crystal	space group	case	theory	remark	result	expt.
YBiO2Te	P21/m	-	WC	doubtful: it includes the strain energy of another functional's geometry	ΔE_f -1.94 eV per atom	-
ScTaZn4	P63mc	-	DFT-HSE06	-	calculated VBM–CBM gap 0.00 eV	-
MgLa2FeS6	R-3	-	DFT-r2SCAN	-	net spin moment 0.40 μ_B/atom	-
CuGa2PS2	I-4m2	+3% uniaxial deformation along [001]	DFT (LDA)	-	average electron effective mass 0.10 m_0	-
RaPtCl6	R-3m	-	r²SCANh	-	calculated min. direct gap 2.623 eV	-
TiAl2	Cmmm	-	vdW-DF2	-	V/N 16.7 A^3/atom	volume 16.09 Å³/atom (diffraction)
Mn3Sn2	Pnma	shear strain of +5.4% between the [100] and [010] directions	DFT-HSE06	-	N(E) within ~0.4 eV of E_F 0.347 states/eV per atom; electron spin polarization in an energy window around E_F -9.95 %; largest local spin magnetic moment μ_spin 4.370 μ_B	unstrained Mn3Sn2 (Pnma): ordered moment 3 μB (powder, for Mn, neutron diffraction at low temperature)
Ti2GaN	P63/mmc	-	r²SCAN+D3(BJ)	-	V/N 12.7 A^3/atom	-